Within PBEsol, In2GaAlN4 [P-42m] is found to have a transverse speed of sound in a polycrystal of 3.533 km/s and an elastic Debye temperature of 499.1 K. hcp Y [P63/mmc] (+0.5% biaxial strain in the (0001) plane) was studied in PBEsol, where its volume equals 31.6 Å³/atom. In the lab, unstrained Y (P63/mmc) shows a volume of 33.01 Å³/atom (diffraction). palladium platinum germanide (PdPtGe) [I-4m2] was studied in PBEsol, where its density of states within about 0.2 eV of the Fermi level equals 0.276 states/eV per atom, its mean Fermi velocity equals 9.794 10⁵ m/s, its shear modulus (Hill average) equals 44.82 GPa, its Young's modulus (Hill average) equals 124.3 GPa, its elastic constant C11 equals 226.3 GPa and its elastic constant C12 equals 178.1 GPa. intermetallic WMo3 [P2/m] was studied in EAM (force field), where its lowest optical phonon at the zone centre (negative if imaginary) equals 144.5 cm⁻¹. wurtzite ZnS [P63mc] (+1.5% biaxial strain in the (0001) plane) was studied in LDA (remark: without LO-TO splitting), where its highest zone-center phonon equals 344 cm-1. As measured, unstrained ZnS (F-43m) has a highest zone-centre phonon of 276.9 cm⁻¹ (inelastic neutron scattering at room temperature). rubidium iodide (RbI) [Pm-3m] (on the lattice of CsI) was studied in SCAN, where its electron effective mass equals 0.32 m_e. When unstrained RbI (Fm-3m) is measured, the electron mass is 0.72 m_e (polaron mass, cyclotron resonance). Within PBEsol+U, sodium lithium cobalt oxide (NaLiCo2O4) [R-3m] (1 + 1 superlattice) is found to have an electron effective mass of 1.31 m_e. Within PBE, CsCl-type CsBr [Pm-3m] is found to have a shear modulus (Hill average) of 6.61 GPa, a Young's modulus (Hill average) of 16.82 GPa, an elastic constant C11 of 26.86 GPa, an elastic constant C12 of 5.02 GPa and an elastic constant C44 of 4.67 GPa. Experiment gives it a shear modulus of 8.8 GPa (cubic, polycrystal, 293 K), a Young's modulus of 23 GPa (cubic, 293 K, polycrystal average from single-crystal data), a C11 of 30.63 GPa (CsCl type, single crystal, 298 K, adiabatic), a C12 of 7.8 GPa (300 K) and a C44 of 7.5 GPa (CsCl type, single crystal, 298 K). Within PBEsol, intermetallic CoCuAl3 [P3m1] is found to have a resistivity at 300 K of 6.6 μΩ cm. intermetallic ZrAg2Zn [Fm-3m] was studied in PET-OMAD-S (machine-learned potential), where its bulk modulus equals 116 GPa. Within PBEsol, AsIn3P2 [I-4m2] is found to have a volume of 26.3 Å³/atom. Ga2NP [R3m] was studied in PBEsol, where its density of states within about 0.2 eV of the Fermi level equals 0.079 states/eV per atom, its shear modulus (Hill average) equals 56.89 GPa, its Young's modulus (Hill average) equals 145.8 GPa, its elastic constant C11 equals 185.7 GPa, its elastic constant C12 equals 73.19 GPa and its elastic constant C13 equals 60.02 GPa. Within PBE0@PBE, barium mercury oxide (BaHgO2) [R-3m] (-1.5% biaxial strain in the (0001) plane) is found to have a calculated band gap of 4.64 eV. gallium aluminum nitride (Ga2AlN3) [P3m1] was studied in B3LYP, where its calculated smallest direct gap equals 4.110 eV. Experimentally, Ga2AlN3 (alloy, P63mc) has a band gap of 4.09 eV (film, photoluminescence peak). Within PBEsol, BaMg2Sb2 [P-3m1] (on the lattice of BaMg2Bi2) is found to have a hole mass (harmonic mean over directions) of 0.218 m_e. Within PBEsol, TaZr2C2N [P3m1] (on the lattice of HfZr2C2N) is found to have a resistivity at 300 K of 39.4 μΩ cm.